Computed values

Compound  Symmetry  experimental value  Functional  Result
cubic Ca3GeP  Pm-3m  -  DFT (PBEsol)  ν_H 0.247; isotropic aggregate V_P 5.278 km/s; speed of sound (shear waves, polycrystal) 3.059 km/s; θ_D from the mean sound velocity 324.9 K
stishovite (O2Si)  -  volume = 7.76 Å³/atom (diffraction)  DFT (PBE)  volume 8.0 Å³ per atom